| Compound | Space group | System | Method | Remark | Result | measured |
|---|---|---|---|---|---|---|
| NaLiV2O4 | P-3m1 | on the lattice of NaLiNb2O4 | PET-MAD-S 1.6 (machine-learned potential) | - | isotropic shear modulus μ (Hill approximation) 75.87 GPa; Young's modulus E in the Hill approximation 172.1 GPa; elastic constant C11 231.2 GPa; elastic constant C12 52.59 GPa; elastic constant C13 -18.76 GPa; elastic constant C33 221.5 GPa | - |
| orthorhombic perovskite BaZrS3 | - | - | PET-OMAD-S (machine-learned potential) | - | isotropic shear modulus μ (Hill approximation) 29.58 GPa; Young's modulus E in the Hill approximation 74.57 GPa; Poisson's ratio (Voigt–Reuss–Hill average) 0.260; aggregate compressional wave velocity V_P 4.477 km/s; polycrystalline transverse sound velocity 2.548 km/s; θ_D^el 293.7 K | Young's modulus 84.2 GPa (single crystal, nanoindentation) |
| ScAlAs2 | I41/amd | - | MACE-MPA-0 (machine-learned potential) | - | isotropic shear modulus μ (Hill approximation) 34.71 GPa; Young's modulus E in the Hill approximation 90.86 GPa; relative energy vs. the P4/mmm polymorph 6.20 meV per atom | - |
| LiTiAg2 | Fm-3m | - | PET-OMAD-S (machine-learned potential) | - | isotropic shear modulus μ (Hill approximation) 27.69 GPa; Young's modulus E in the Hill approximation 75.10 GPa; elastic constant C11 104.5 GPa; elastic constant C12 78.12 GPa; elastic constant C44 45.24 GPa; Poisson's ratio (Voigt–Reuss–Hill average) 0.356 | - |
| VNbC2 | P-6m2 | - | MACE-MPA-0 (machine-learned potential) | - | isotropic shear modulus μ (Hill approximation) 54.16 GPa; Young's modulus E in the Hill approximation 149.5 GPa; elastic constant C11 248.4 GPa; elastic constant C12 221.0 GPa; elastic constant C13 108.1 GPa; elastic constant C33 518.5 GPa | - |
| zinc-blende GeC | F-43m | - | GFN1-xTB (tight binding) | - | isotropic shear modulus μ (Hill approximation) 108.5 GPa; Young's modulus E in the Hill approximation 265.1 GPa; elastic constant C11 265.9 GPa; elastic constant C12 105.3 GPa; elastic constant C44 132.7 GPa | - |
| Zn2SeTe | P3m1 | - | Stillinger-Weber (force field) | - | isotropic shear modulus μ (Hill approximation) 32.75 GPa; Young's modulus E in the Hill approximation 86.22 GPa; relative energy vs. the R3m polymorph 0.00 meV per atom; Poisson's ratio (Voigt–Reuss–Hill average) 0.316; aggregate compressional wave velocity V_P 4.724 km/s; polycrystalline transverse sound velocity 2.449 km/s | - |
| RhCo3 | Cmmm | - | MACE-MPA-0 (machine-learned potential) | - | isotropic shear modulus μ (Hill approximation) 105.0 GPa; Young's modulus E in the Hill approximation 269.7 GPa | - |
| Ni2HgSi | P4/mmm | - | PET-OMat-S (machine-learned potential) | - | isotropic shear modulus μ (Hill approximation) 39.12 GPa; Young's modulus E in the Hill approximation 106.8 GPa; elastic constant C11 209.8 GPa; elastic constant C12 124.4 GPa; elastic constant C13 97.80 GPa; elastic constant C33 155.6 GPa | - |
| rock-salt PbSe | Fm-3m | - | PBE | - | isotropic shear modulus μ (Hill approximation) 27.47 GPa; Young's modulus E in the Hill approximation 68.98 GPa; elastic constant C11 116.6 GPa; elastic constant C12 12.26 GPa; elastic constant C44 17.34 GPa; Poisson's ratio (Voigt–Reuss–Hill average) 0.256 | shear modulus 25.3 GPa (rock salt, ultrasonic sound velocity), Young's modulus 65.2 GPa (rock salt, ultrasonic sound velocity), C11 124 GPa (300 K), C12 19 GPa (cubic), C44 16 GPa (cubic), Poisson's ratio 0.29 (rock salt, ultrasonic sound velocity) |
| TaNiAl2 | Fm-3m | - | MACE-MPA-0 (machine-learned potential) | - | isotropic shear modulus μ (Hill approximation) 22.01 GPa; Young's modulus E in the Hill approximation 62.97 GPa; elastic constant C11 168.4 GPa; elastic constant C12 142.5 GPa; elastic constant C44 31.40 GPa; Poisson's ratio (Voigt–Reuss–Hill average) 0.430 | - |
| CoPtCu | P3m1 | - | PET-OMat-S (machine-learned potential) | - | isotropic shear modulus μ (Hill approximation) 80.04 GPa; Young's modulus E in the Hill approximation 210.0 GPa; elastic constant C11 336.3 GPa; elastic constant C12 132.5 GPa; elastic constant C13 109.5 GPa; elastic constant C33 303.0 GPa | - |
| Hf2SnSe6 | P-3m1 | - | PBE+D3(BJ) | - | isotropic shear modulus μ (Hill approximation) 23.46 GPa; Young's modulus E in the Hill approximation 57.60 GPa; elastic constant C11 114.7 GPa; elastic constant C12 24.86 GPa; elastic constant C13 10.33 GPa | - |
| GdTl3 | Pm-3m | - | PET-OMat-S (machine-learned potential) | - | isotropic shear modulus μ (Hill approximation) 21.82 GPa; Young's modulus E in the Hill approximation 56.41 GPa; elastic constant C11 64.43 GPa; elastic constant C12 35.79 GPa; elastic constant C44 28.94 GPa; Poisson's ratio (Voigt–Reuss–Hill average) 0.293 | - |
| Zr3Ge3N8 | R3 | - | SevenNet-l3i5 (machine-learned potential) | doubtful: it relaxed to a cell whose proportions differ from the given one's by over 8% | isotropic shear modulus μ (Hill approximation) 57.00 GPa; Young's modulus E in the Hill approximation 147.6 GPa; elastic constant C11 201.8 GPa; elastic constant C12 77.14 GPa; elastic constant C13 68.91 GPa; elastic constant C33 247.0 GPa | - |
| Cd3HgS2Se2 | Pmm2 | - | PET-OMat-S (machine-learned potential) | - | isotropic shear modulus μ (Hill approximation) 15.86 GPa; Young's modulus E in the Hill approximation 42.83 GPa | - |
| alpha-AgGaO2 | R-3m | - | r2SCAN | - | isotropic shear modulus μ (Hill approximation) 50.18 GPa; Young's modulus E in the Hill approximation 136.4 GPa; elastic constant C11 262.3 GPa; elastic constant C12 93.99 GPa; elastic constant C13 80.49 GPa | - |
| NbMoC | P4/nmm | - | MACE-MPA-0 (machine-learned potential) | - | isotropic shear modulus μ (Hill approximation) 130.3 GPa; Young's modulus E in the Hill approximation 338.6 GPa; elastic constant C11 471.7 GPa; elastic constant C12 203.0 GPa; elastic constant C13 193.5 GPa; elastic constant C33 411.4 GPa | - |
| Pt2MgCoO4 | P2/m | - | MACE-MPA-0 (machine-learned potential) | - | isotropic shear modulus μ (Hill approximation) 59.08 GPa; Young's modulus E in the Hill approximation 153.9 GPa | - |
| In2ScN3 | Cmc21 | - | PET-OMat-S+D3(BJ) (machine-learned potential) | - | isotropic shear modulus μ (Hill approximation) 47.99 GPa; Young's modulus E in the Hill approximation 128.2 GPa; Poisson's ratio (Voigt–Reuss–Hill average) 0.336; aggregate compressional wave velocity V_P 5.812 km/s; polycrystalline transverse sound velocity 2.889 km/s; θ_D^el 389.3 K | - |
| SiGe | Imm2 | - | LDA | - | isotropic shear modulus μ (Hill approximation) 61.95 GPa; Young's modulus E in the Hill approximation 149.7 GPa; Poisson's ratio (Voigt–Reuss–Hill average) 0.208; H_V (empirical estimate) 9.354 GPa; aggregate compressional wave velocity V_P 6.436 km/s | - |
| VNbN2 | P63/mmc | - | PET-OMat-S (machine-learned potential) | - | isotropic shear modulus μ (Hill approximation) 227.3 GPa; Young's modulus E in the Hill approximation 551.2 GPa; elastic constant C11 585.6 GPa; elastic constant C12 159.8 GPa; elastic constant C13 161.3 GPa; elastic constant C33 754.6 GPa | - |
| PbSc2Te4 | R-3m | - | LDA | - | isotropic shear modulus μ (Hill approximation) 19.80 GPa; Young's modulus E in the Hill approximation 50.19 GPa; elastic constant C11 74.34 GPa; elastic constant C12 22.25 GPa; elastic constant C13 20.22 GPa | - |
| WReO6 | P4/mmm | - | PET-MAD-S 1.6 (machine-learned potential) | - | isotropic shear modulus μ (Hill approximation) 125.9 GPa; Young's modulus E in the Hill approximation 321.4 GPa; elastic constant C11 622.2 GPa; elastic constant C12 57.72 GPa; elastic constant C13 50.37 GPa; elastic constant C33 596.0 GPa | - |
| LiCuBr2 | P4/mmm | - | SevenNet-l3i5 (machine-learned potential) | - | isotropic shear modulus μ (Hill approximation) 11.35 GPa; Young's modulus E in the Hill approximation 30.82 GPa; elastic constant C11 59.41 GPa; elastic constant C12 23.75 GPa; elastic constant C13 30.62 GPa; elastic constant C33 40.20 GPa | - |
| Zn4S2SeTe | P3m1 | - | PET-OMat-S (machine-learned potential) | - | isotropic shear modulus μ (Hill approximation) 25.88 GPa; Young's modulus E in the Hill approximation 67.27 GPa; elastic constant C11 90.24 GPa; elastic constant C12 39.68 GPa; elastic constant C13 33.69 GPa; elastic constant C33 109.9 GPa | - |
| Sn5Si | P-3m1 | - | GFN1-xTB (tight binding) | - | isotropic shear modulus μ (Hill approximation) 15.56 GPa; Young's modulus E in the Hill approximation 42.86 GPa; elastic constant C11 82.72 GPa; elastic constant C12 56.80 GPa; elastic constant C13 35.69 GPa; elastic constant C33 100.4 GPa | - |
| Pt3N | P6322 | - | PET-OMat-S (machine-learned potential) | - | isotropic shear modulus μ (Hill approximation) 22.14 GPa; Young's modulus E in the Hill approximation 64.24 GPa; elastic constant C11 231.2 GPa; elastic constant C12 202.6 GPa; elastic constant C13 210.2 GPa; elastic constant C33 247.9 GPa | - |
| InGaS2 | P4/mmm | - | MACE-MPA-0 (machine-learned potential) | - | isotropic shear modulus μ (Hill approximation) 24.49 GPa; Young's modulus E in the Hill approximation 63.28 GPa; elastic constant C11 78.88 GPa; elastic constant C12 42.25 GPa; elastic constant C13 27.30 GPa; elastic constant C33 105.5 GPa | - |
| Zn3VN3 | P63/mmc | - | PET-OMAD-S (machine-learned potential) | - | isotropic shear modulus μ (Hill approximation) 42.98 GPa; Young's modulus E in the Hill approximation 115.2 GPa; Poisson's ratio (Voigt–Reuss–Hill average) 0.341; aggregate compressional wave velocity V_P 5.551 km/s; polycrystalline transverse sound velocity 2.729 km/s; θ_D^el 399.8 K | - |
| Ta3Nb4WC4 | P3m1 | - | MACE-MPA-0 (machine-learned potential) | - | isotropic shear modulus μ (Hill approximation) 111.7 GPa; Young's modulus E in the Hill approximation 295.2 GPa; elastic constant C11 459.4 GPa; elastic constant C12 179.0 GPa; elastic constant C13 179.0 GPa; elastic constant C33 483.1 GPa | - |
| W2MoHfSi5 | Cm | - | PET-MAD-S 1.6 (machine-learned potential) | - | isotropic shear modulus μ (Hill approximation) 92.82 GPa; Young's modulus E in the Hill approximation 240.4 GPa; Poisson's ratio (Voigt–Reuss–Hill average) 0.295; aggregate compressional wave velocity V_P 5.674 km/s; polycrystalline transverse sound velocity 3.060 km/s; θ_D^el 416.4 K | - |